Compound  Symmetry  Case  Theory  Remark  Result  experimental value
high tridymite (SiO2)  -  +1.2% (0001) biaxial strain  non-SCC DFTB (tight binding)  -  volume per atom 16.5 Å³ per atom  unstrained SiO2 (P63/mmc): volume = 15.23 Å³/atom (diffraction)
ordered Cd0.5Hg0.5CuS2  P3m1  -  optB88-vdW  -  ΔHf -0.37 eV per atom  -
TlGaP2  R3m  -  MACE-MPA-0 (machine-learned potential)  -  lowest Γ-point phonon frequency excluding acoustic modes (imaginary reported as negative) 52.40 cm⁻¹  -
Al5BP6  Cm  -  PBEsol  -  hole eff. mass (directional harmonic avg.) 0.354 mₑ; G_Hill 53.20 GPa; Hill-averaged Young's modulus 134.4 GPa  -
In2GaP2Sb  I4mm  -  LDA  -  volume per atom 21.4 Å³ per atom  -
ZrSn3S8  R-3m  -  PBE  -  hole eff. mass (directional harmonic avg.) 0.889 mₑ  -
InGaO3  R-3  +2% (0001) biaxial strain  r2SCAN+rVV10  without LO-TO splitting  highest Γ-point phonon frequency 643 cm⁻¹  -
Pb3S2Se  P31m  -  LDA  -  hole eff. mass (directional harmonic avg.) 0.209 mₑ  -
W3MoS7Se  P3m1  -1% uniaxial strain along [1-100]  PBE  doubtful  electron effective mass m* 0.59 mₑ  -
Ga7AlP2As6  R3  -  PBEsol  -  calculated VBM–CBM gap 0.00 eV  -
Ni  -  -  MEAM (force field)  -  longitudinal sound velocity vl (polycrystalline) 5.793 km s⁻¹; transverse elastic wave velocity in the polycrystal 3.087 km s⁻¹; Debye temperature from elastic constants 462.8 K  longitudinal speed of sound = 5814 m/s (293 K, unmagnetised, hard), transverse speed of sound = 2990 m/s, Debye temperature = 450 K (fcc)
Cu2PdSn  Fm-3m  -  SevenNet-l3i5 (machine-learned potential)  -  ΔHf -0.15 eV per atom  -